{"compound": "PbBrCl3", "space_group": "C2/m, #12", "method": "r²SCAN", "calculated direct gap E_g^dir [eV]": 2.36}
{"compound": "rock-salt CsF", "space_group": "Fm-3m", "method": "HSE", "calculated direct gap E_g^dir [eV]": 7.54}
{"compound": "potassium orthovanadate (K3VO4)", "space_group": "I-42m, #121", "method": "HSE", "calculated direct gap E_g^dir [eV]": 5.26}
{"compound": "Li2ZnMo2N4", "space_group": "P-3m1, #164", "method": "HSE", "calculated direct gap E_g^dir [eV]": 2.37}
{"compound": "LiAgTe", "space_group": "P4/nmm", "method": "HSE", "calculated direct gap E_g^dir [eV]": 1.42}
{"compound": "CsZnInF6", "space_group": "Imma, #74", "method": "HSE", "calculated direct gap E_g^dir [eV]": 5.45}
{"compound": "NaAlSiO4", "space_group": "Pc", "system": "no spin", "method": "r2SCAN+rVV10", "calculated direct gap E_g^dir [eV]": 4.68}
{"compound": "LiHf2N3", "space_group": "Cmce, #64", "method": "HSE", "calculated direct gap E_g^dir [eV]": 1.40, "ρ [g/cm3]": 7.74}
{"compound": "aluminum antimonate (AlSbO4)", "space_group": "P2/c, #13", "method": "HSE", "calculated direct gap E_g^dir [eV]": 4.32, "ρ [g/cm3]": 5.92, "energy relative to competing phases [meV per atom]": 13}
{"compound": "KNa2Bi", "space_group": "Fm-3m, #225", "method": "HSE", "calculated direct gap E_g^dir [eV]": 0.46}
{"compound": "TlSbSe2", "space_group": "R3m, #160", "experiment": "TlSbSe2 (monoclinic, P21): band gap = 0.82 eV (single crystal)", "method": "HSE", "calculated direct gap E_g^dir [eV]": 0.50}
{"compound": "PdZr2S4", "space_group": "Cm, #8", "method": "vdW-DF3-opt2", "calculated direct gap E_g^dir [eV]": 0.39}
{"compound": "Ag4CuI4Br", "space_group": "P21, #4", "method": "HSE", "calculated direct gap E_g^dir [eV]": 2.39}
{"compound": "NaLi2Cu3Te3", "space_group": "Imm2, #44", "method": "HSE", "calculated direct gap E_g^dir [eV]": 1.82, "ρ [g/cm3]": 5.58, "energy relative to competing phases [meV per atom]": 37}
{"compound": "BaSrNF", "space_group": "R3m, #160", "method": "HSE", "calculated direct gap E_g^dir [eV]": 2.55}
{"compound": "Rb2PtP2", "space_group": "Cmcm, #63", "method": "HSE", "calculated direct gap E_g^dir [eV]": 1.69}
{"compound": "calcite-type indium borate", "space_group": "R-3c, #167", "method": "HSE", "calculated direct gap E_g^dir [eV]": 5.21, "ρ [g/cm3]": 5.50, "energy relative to competing phases [meV per atom]": -86}
{"compound": "AgHgScI6", "space_group": "P312, #149", "method": "HSE", "calculated direct gap E_g^dir [eV]": 2.08}
{"compound": "Sn5O2(PO4)2", "space_group": "C2, #5", "method": "HSE", "calculated direct gap E_g^dir [eV]": 3.23}
{"compound": "RbNaSO3", "space_group": "P-3m1", "method": "HSE", "calculated direct gap E_g^dir [eV]": 6.37}
{"compound": "NaAu(IO3)4", "space_group": "P1, #1", "experiment": "band gap = 2.6 eV", "method": "r²SCAN", "calculated direct gap E_g^dir [eV]": 2.59}
{"compound": "NaSrP", "space_group": "P4/nmm, #129", "method": "HSE", "calculated direct gap E_g^dir [eV]": 1.95}
{"compound": "Li4WO5", "space_group": "P-1, #2", "experiment": "optical gap = 4.12 eV (powder, absorption onset in UV-Vis diffuse reflectance), band gap = 4.12 eV (powder, UV-Vis diffuse reflectance)", "method": "HSE", "calculated direct gap E_g^dir [eV]": 5.11, "calculated band gap including spin-orbit coupling [eV]": 5.02}
{"compound": "SrZn2Sb2", "space_group": "P-3m1, #164", "experiment": "band gap = 0.27 eV (polycrystal, thermal gap from the Seebeck maximum)", "method": "HSE", "calculated direct gap E_g^dir [eV]": 0.35}
{"compound": "SiI2", "space_group": "Pnma", "method": "HSE", "calculated direct gap E_g^dir [eV]": 1.82}
{"compound": "ordered K0.5Li0.5Br", "space_group": "Cmcm, #63", "method": "HSE", "calculated direct gap E_g^dir [eV]": 5.64}
{"compound": "ZnCN2", "space_group": "R3m", "method": "HSE", "calculated direct gap E_g^dir [eV]": 4.68}
{"compound": "BAsO3", "space_group": "R3c, #161", "method": "HSE", "calculated direct gap E_g^dir [eV]": 5.45}
{"compound": "LiPHF5", "space_group": "P1, #1", "method": "HSE", "calculated direct gap E_g^dir [eV]": 9.81}
{"compound": "wurtzite cadmium sulfide", "space_group": "P63mc, #186", "experiment": "band gap = 2.42 eV", "method": "HSE", "calculated direct gap E_g^dir [eV]": 2.20}
{"compound": "CuNbCl6", "space_group": "P1", "method": "HSE", "calculated direct gap E_g^dir [eV]": 2.00}
{"compound": "Ca2ScSbO6", "space_group": "Fm-3m, #225", "method": "HSE", "calculated direct gap E_g^dir [eV]": 5.69}